Computed values

(11-20)-oriented rhombohedral HfCdO3 surface in R3c, film thickness 11.0 Å
functional: PBEsol
ionisation energy: 6.39 eV

(1 1 0)-oriented zincblende ZnS surface in F-43m, film thickness 9.5 Å
functional: PBEsol+D3
ionisation energy: 6.03 eV
experiment: ionisation energy 7.5 eV ((110) face, photoemission)

(1 0 0)-oriented tetragonal ZnHg2SeTe2 surface in I-4m2, film thickness 9.0 Å
functional: LDA
ionisation energy: 5.38 eV

BiSb3TeSe5, sheet
functional: PBEsol
ionisation energy: 5.45 eV

(1 1 0)-oriented tetragonal PdF4 surface in I41md, film thickness 9.3 Å
functional: HSE06
ionisation energy: 10.27 eV

(10-10)-oriented hexagonal SiGe surface in P63mc, 13.6 Å film with H-terminated surfaces
functional: HSE06@PBE
ionisation energy: 4.66 eV

(11-20)-oriented CuPt-ordered AlGaAs2 surface, film thickness 10.2 Å
functional: PBEsol
ionisation energy: 5.16 eV

(1 0 0)-oriented monoclinic MgSiO3 surface in C2/m, film thickness 6.2 Å
functional: LDA
ionisation energy: 8.21 eV